First-principles data

formula & symmetry & case & method & remark & result & measured \\
\hline
AgAu2In & Cmc21 & - & SevenNet-0 (machine-learned potential) & doubtful: it relaxed to a cell whose proportions differ from the given one's by over 8% & ΔEf -0.1 eV atom⁻¹ & - \\
hexagonal CsAcSe2 & P63/mmc & - & DFT (r2SCAN) & - & C33 50.48 GPa; C44 16.20 GPa; isotropic Poisson ratio (VRH) 0.268; longitudinal sound velocity vl (polycrystalline) 3.123 km/s; polycrystalline transverse sound velocity 1.758 km/s; Debye temperature from elastic constants 171.9 K & - \\
HfMo2S8 & P-3m1 & - & LDA+SOC & - & computed band-gap energy 0.5 eV & - \\
hemusite (Cu6SnMoS8) & - & at p = 4 GPa & DFT (r2SCAN) & - & average volume per atom 19 Å^3/atom & - \\
monoclinic C5FeSe5 & C2/c & - & DFT (LDA) & - & computed band-gap energy 1.5 eV & - \\
RuCo2CuAl4 & I4/mmm & +1.5% biaxial strain in the (001) plane, other dimensions held & PET-OMat-S (machine-learned potential) & - & strain energy per atom 6.148 meV atom⁻¹; ⟨σ∥⟩ (tension positive) 5.064 GPa & - \\
cubic ZnO2 & Pa-3 & +3% [111] uniaxial strain, lateral dimensions fixed & HSE06+BSE & - & lowest direct exciton binding energy 1.037 eV; optical gap (lowest bright exciton) 3.421 eV; index of refraction n at a wavelength of 589 nm accounting for electron-hole attraction 1.925 & - \\
tetragonal Ge9Sn & I-4 & - & GFN1-xTB (tight binding) & - & average volume per atom 25 Å^3/atom & - \\
orthorhombic Ru3CuAl4 & Pmmm & - & PET-OMat-S (machine-learned potential) & - & isotropic shear modulus μ (Hill approximation) 100.9 GPa; Hill Young's modulus EH 253.6 GPa; isotropic Poisson ratio (VRH) 0.257; longitudinal sound velocity vl (polycrystalline) 6.492 km/s; polycrystalline transverse sound velocity 3.714 km/s; Debye temperature from elastic constants 516.3 K & - \\
orthorhombic HfCuPb & Pnma & biaxially strained by -1% in the (100) plane & MACE-MPA-0 (machine-learned potential) & doubtful: it relaxed to a cell whose proportions differ from the given one's by over 8% & strain energy per atom 2.009 meV atom⁻¹; ⟨σ∥⟩ (tension positive) -1.636 GPa & - \\
monoclinic MoAsO5 & C2/c & at p = 4 GPa & PET-OMat-S (machine-learned potential) & - & average volume per atom 13 Å^3/atom & - \\
tetragonal HfPd2NiGe2 & P-4m2 & - & DFT (r2SCAN) & - & mass density 10.23 g/cm³; nearest-neighbor distance averaged over all atoms 2.602 Å; length of lattice vector a 3.815 Å; c lattice constant 6.634 Å; ⟨dNN⟩ (Hf site, 12-fold coordination) 2.761 Å & - \\
tetragonal CaCuFeGe2 & I-4m2 & - & MN15-L & not the ground state & electronic density of states near the Fermi level (within about 0.2 eV) 0.421 states/eV per atom; spin polarisation near the Fermi level -30.53 %; largest local spin magnetic moment μ_spin 3.090 Bohr magnetons & - \\
monoclinic Zr4CoSi4 & C2/m & - & PET-OMat-S (machine-learned potential) & - & average volume per atom 17 Å^3/atom & - \\
monoclinic Pb2Sn2MgCdTe6 & C2 & - & optB88-vdW & - & computed band-gap energy 0.0 eV & - \\
tetragonal SrPdSn3 & I4mm & - & DFT (r2SCAN) & - & bulk modulus K 64 GPa & - \\
tetragonal PuSi3 & P4/mmm & - & DFT (r2SCAN) & - & net spin moment 0.0 μB per atom & - \\
orthorhombic KTlAu2I4 & I222 & - & DFT (PBEsol) & - & ΔEf -0.7 eV atom⁻¹ & - \\
K2SCl4I2 & I4/mmm & - & DFT (PBEsol) & - & ΔEf -1.0 eV atom⁻¹ & - \\
cubic TiV2Cr & Fm-3m & - & DFT (r2SCAN) & - & mass density 6.233 g/cm³; nearest-neighbor distance averaged over all atoms 2.594 Å; length of lattice vector a 5.991 Å; ⟨dNN⟩ (Cr site, 8-fold coordination) 2.594 Å & - \\
monoclinic C6Br3Cl3 & C2/c & - & vdW-DF-C09 & doubtful: it includes the strain energy of another functional's geometry & ΔEf -0.1 eV atom⁻¹ & - \\
monoclinic Cd3Be3Se2Te4 & Cm & - & hybrid DFT (HSE06) & - & ⟨dNN⟩ (Be site, 4-fold coordination) 2.445 Å & - \\
ZnCdHg4Se2Te4 & C2 & - & DFT (r2SCAN) & - & electron band mass 0.36 m₀ & - \\
orthorhombic La2TiGeO7 & Cmc21 & - & DFT (r2SCAN) & - & ΔEf -3.2 eV atom⁻¹ & - \\
trigonal Mo2ZrS4Te2 & P-3m1 & - & PBEsol+DMFT & - & computed band-gap energy 0.0 eV & - \\
tetragonal Cs2NaVClF5 & I4mm & - & hybrid DFT (HSE06) & - & ΔEf -2.9 eV atom⁻¹ & - \\
tetragonal SiGeS4 & I-4 & -3% equibiaxial strain in (100), other strain components zero & hybrid DFT (HSE06) & - & computed band-gap energy 3.6 eV & - \\
IrSb & P63mc & - & r2SCAN+SOC & - & electronic density of states near the Fermi level (within about 0.2 eV) 0.470 states/eV per atom; mean Fermi speed 6.644 10⁵ m/s; E − E(P63/mmc) 429.9 meV atom⁻¹ & - \\
W4Fe & I4/m & - & r2SCAN+SOC & - & net spin moment 0.5 μB per atom & - \\
β-Ga2Se3 & - & +1% [010] uniaxial strain & hybrid DFT (HSE06) & - & computed band-gap energy 2.1 eV & unstrained Ga2Se3 (Cc): band gap = 2.28 eV (optical absorption edge) \\
tetragonal HgPb3S2SeTe & I4mm & - & revTPSS & - & electronic density of states near the Fermi level (within about 0.4 eV) 0.201 states/eV per atom & - \\
monoclinic Zn2Ge3O8 & C2/m & - & DFT (PBEsol) & - & Debye temperature from elastic constants 437.9 K & - \\